Simulation summary

Formula & Space group & System & Theory & Remark & Result & measured \\
\hline
NbSe$_{2}$F & #38 & 2 GPa & DFT-PBEsol & - & maximum first-shell bond length around selenium 2.523 Å; volume strain ε$_{V}$ -4.782 % & - \\
Ti$_{3}$Nb$_{2}$VN$_{6}$ & #38 & - & DFT-r2SCAN & - & lattice constant a 5.280 Å; unit-cell parameter b 2.923 Å; cell parameter along the c axis 15.17 Å; mass density 6.586 g/cm3; average nearest-neighbor distance 2.122 Å & - \\
WMoSeSTe$_{2}$ & #156 & uniaxially strained by +0.8% along [11$\bar{2}$0] & rev-vdW-DF2 & - & mean lateral strain ε$_{lat}$ -0.169 % & - \\
Na$_{3}$Sr$_{2}$VO$_{6}$ & #70 & - & PBE+U & - & lattice constant a 6.758 Å; unit-cell parameter b 9.690 Å; cell parameter along the c axis 20.58 Å & - \\
ordered Si$_{0.5}$Sn$_{0.5}$ & #221 & - & r2SCAN+rVV10 & doubtful: it includes the strain energy of another functional's geometry & enthalpy of formation 0.61 eV/atom & - \\
TiV$_{3}$O$_{8}$ & #10 & +1% biaxial (001) strain at constant perpendicular cell length & DFT-r2SCAN & - & total magnetic moment per atom 0.25 μB per atom & - \\
Sr$_{3}$Ni$_{2}$MoO$_{9}$ & #194 & - & PBE+U & - & maximum spin magnetic moment on a single atom 1.510 μ_B & - \\
SnO & - & two-dimensional crystal, biaxial strain ε$_{∥}$ = +4% & DFT-PBEsol & - & ionization energy 5.26 eV & - \\
C & - & two-dimensional crystal & DFT (LDA) & - & vacuum work function 4.69 eV & - \\
PbFCl & P63/mmc & - & DFT-PBEsol & - & volume 20.4 Å³ per atom & PbFCl (P4/nmm): volume 20.31 Å³/atom (diffraction) \\
HgSnS$_{3}$ & #148 & - & DFT (LDA) & - & harmonic mean of the directional hole effective masses 0.389 m₀ & - \\
Cd$_{2}$PI & #156 & uniaxially strained by +3% along [11$\bar{2}$0] & MACE-MPA-0 (machine-learned potential) & without LO-TO splitting & top zone-centre optical mode 294 cm⁻¹ & - \\
MnVO$_{4}$ & #31 & shear strain of +2.25% between the [100] and [001] directions & DFT-PBE & - & computed energy gap 0.00 eV & - \\
FeB-type TiSi & Pnma & - & PET-OMAD-S (machine-learned potential) & without LO-TO splitting & top zone-centre optical mode 457 cm⁻¹ & - \\
Y3In2Al3N8 & Cm & -0.8% biaxial strain in the (001) plane & DFT-PBEsol & - & maximum first-shell bond length around nitrogen 2.453 Å; lattice strain perpendicular to the (001) planes 0.616 % & - \\
ordered AlP$_{0.75}$As$_{0.25}$ & #38 & - & DFT-PBE & - & volume 21.8 Å³ per atom & - \\
cubic LaCoO$_{3}$ & #221 & - & DFT-r2SCAN & doubtful & maximum spin magnetic moment on a single atom 1.427 μ_B & - \\
KLaSn$_{2}$O$_{6}$ & #123 & - & HSEsol & - & computed energy gap 3.06 eV & - \\
ilmenite-type MgSnO3 & R-3 & +0.75% uniaxial strain along [0001] & DFT-PBEsol & - & mean lateral strain ε$_{lat}$ -0.149 % & - \\
hexagonal diamond Si & - & - & DFT-PBE & - & G$_{VRH}$ 61.80 GPa; isotropic Young's modulus in the Voigt–Reuss–Hill (VRH) scheme 150.5 GPa; ΔE vs. the cubic diamond phase 10.81 meV atom⁻¹; Hill-averaged Poisson ratio 0.218; Vickers hardness predicted by an empirical model 9.332 GPa & Si (Fd-3m): shear modulus 64.1 GPa, Young's modulus 169 GPa (along cantilever length), Poisson's ratio 0.22 (298 K); Si (diamond, Fd-3m): Knoop hardness 1150 kgf/mm² (300 K) \\
ordered Zr$_{0.2}$Ti$_{0.8}$N & #71 & - & r2SCAN+rVV10 & - & electronic density of states near the Fermi level (within about 0.2 eV) 0.387 states/eV per atom & - \\
Ca3LaCr2O8 & Amm2 & - & PBE+U & - & total magnetic moment per atom 0.07 μB per atom & - \\
Cs$_{2}$TiF$_{6}$ & #164 & at the lattice parameters of Cs$_{2}$ZrF$_{6}$ & DFT (LDA) & - & average nearest-neighbor distance 2.138 Å; ⟨d$_{NN}$⟩ (Ti site, 6-fold coordination) 1.871 Å & - \\
PtO$_{2}$ & - & two-dimensional crystal & PW91 & - & ionization energy 7.22 eV & - \\
zinc-blende GaN & - & 3 GPa & optB88-vdW & - & harmonic mean of the directional hole effective masses 0.347 m₀ & GaN (wurtzite, P63mc) at ambient pressure: hole mass 0.8 m_e \\
CuCl & - & sheet & DFT-PBEsol & - & ionization energy 5.42 eV & - \\
CsRbO & #216 & -0.5% equibiaxial strain in (001) & DFT-PBE & - & m$_{e}$* 0.34 m₀ & - \\
AlScSi$_{2}$O$_{7}$ & #5 & - & DFT-PBE & - & volume 10.7 Å³ per atom & - \\
TaW3 & Fm-3m & - & DFT-PBEsol & - & volume 16.0 Å³ per atom & - \\
HfSnO$_{4}$ & #65 & - & PET-OMAD-S (machine-learned potential) & without LO-TO splitting & top zone-centre optical mode 749 cm⁻¹ & - \\
Ga$_{4}$N$_{3}$P & #156 & - & DFT-r2SCAN & - & volume 13.4 Å³ per atom & - \\
B4NAs3 & R3m & - & DFT-PBE & - & mass density 4.848 g/cm3; average nearest-neighbor distance 1.897 Å; lattice constant a 3.256 Å; cell parameter along the c axis 31.55 Å; first-shell ⟨d⟩ at the B site 1.977 Å & - \\